Computed values

With r2SCAN+rVV10, we obtain for a neutral N-site vacancy (V_N) (site 1 of 4) in AlB3N4 (Pm) (32-atom cell) a cell spin magnetic moment of 1 Bohr magnetons and a largest atomic spin magnetic moment of 0.139 Bohr magnetons.

Calculations on the (11-20) IrCu surface (P-6m2) (5.3 Å film) with WC yield a workfunction of 5.10 eV.

With LDA, we obtain for the (10-11) boron subphosphide surface (R-3m) (9.5 Å film) a workfunction of 5.93 eV.

Calculations on a neutral Ta-site vacancy (v_Ta) in C15 TaV2 (Fd-3m) (24-atom cell, V-rich) with MACE-MPA-0 (machine-learned potential) yield an E_form of 4.48 eV.

With GGA-PBE, we obtain for a (10-10) film of AuCuSn2 (about 8 Å thick) a density of states within about 0.2 eV of the Fermi energy of 0.605 states/eV per atom.

Calculations on NaAuCu2Hg2I8 (F222) with HSE (remark: doubtful: it includes the strain energy of another functional's geometry) yield a ΔE_mix vs. P222 AuCuHgI4 and P222 NaCuHgI4 of 7.120 meV per atom.

With vdW-DF-cx, we obtain for a 2D sheet of MoTe4Br (P-1) (2 layers) an E_vac − E_CBM of 4.12 eV.

Calculations on scandium orthoaluminate (R-3c) with MACE-MPA-0 (machine-learned potential) yield a V/N of 9.6 Å3/atom. In experiments on ScAlO3 (Pnma), the volume is 9.30 Å³/atom (293 K, diffraction).

With r2SCAN+D3(BJ), we obtain for rhombohedral Bi2Se3 (R-3m) a directionally averaged hole effective mass (harmonic mean) of 0.284 m_0. Experimentally, it has a hole mass of 0.12 m_e.

Calculations on the (010) surface of NaNO2 (Imm2) (10.8 Å film) with LAK (remark: doubtful: it includes the strain energy of another functional's geometry) yield a surface energy σ of 0.51 J m⁻².

With PBE+D3, we obtain for a Ge atom occupying a Ga lattice site (Ge_Ga) in InGaSe2 (P-6m2) (12.5% Ge) (remark: doubtful: the moment doesn't fit the electron count, so bands are partly filled on this k-mesh) a cell spin magnetic moment of 0.666 Bohr magnetons and a largest atomic spin magnetic moment of 0.118 Bohr magnetons.

With rVV10, we obtain for a Se atom occupying a S lattice site (Se_S) (site 4 of 4) in 6R-tantalum disulphide (R3m) (1 in 16) a ΔE_sub of 0.60 eV.

With HSEsol, we obtain for a (010)-oriented slab of YScInN3 (about 7 Å thick (on the ordered crystal's own axes), with Bi for the outermost Y) an ionization potential of 4.16 eV.

With HSE06@PBE, we obtain for the (110) zircon-type lutetium(III) phosphate surface (7.2 Å film) an E_vac − E_CBM of 2.45 eV.

With MACE-MPA-0 (machine-learned potential), we obtain for the (010) Ta2Nb2CN3 surface (C2/m) (6.0 Å film) a surface energy σ of 2.19 J m⁻².

With optB86b-vdW, we obtain for neutral antisite Ge on the Si sublattice (Ge_Si) (site 2 of 2) in Si3GeO8 (C2) (24-atom cell, from the pure elements) (remark: doubtful: it includes the strain energy of another functional's geometry) an E_form of 3.67 eV.

With revPBE+D3(BJ), we obtain for CuSnO2 (P4mm) a V/N of 14.8 Å3/atom.

Calculations on a 2D sheet of WSTe (R3m) (2 layers) with LDA (remark: doubtful) yield an E_vac − E_CBM of 5.84 eV.

Calculations on C substituting for P in Ga2NP (R3m) (1 in 7) with GGA-PBEsol yield a ΔE_sub of 1.14 eV.

With HSE06@PBE, we obtain for Sb4SSe2Te3 (Cm) (remark: doubtful: the step to a band edge, which was taken from another method's bands, may not hold here) a calculated electronic band gap of 0.00 eV.

With LAK, we obtain for the (100) HInO2 surface (Pmn21) (10.0 Å film) (remark: doubtful: it includes the strain energy of another functional's geometry) a surface energy σ of 1.39 J m⁻².

Calculations on a (110)-oriented slab of cerium monotelluride (about 8 Å thick, with Bi for the outermost Ce) with GGA-PBEsol (remark: doubtful) yield a density of states within about 0.2 eV of the Fermi energy of 1.297 states/eV per atom and a spin polarisation in the vicinity of the Fermi level of 61.47 %.

With PBE0, we obtain for a neutral Mo-site vacancy (V_Mo) (next to 5 Se and 1 Te) in W2Mo2Se7Te (Pm) (24-atom cell) a calculated occupied-unoccupied gap of 0.711 eV.

With LDA, we obtain for HfMoCN (P3m1) a density of states within about 0.4 eV of the Fermi energy of 0.360 states/eV per atom.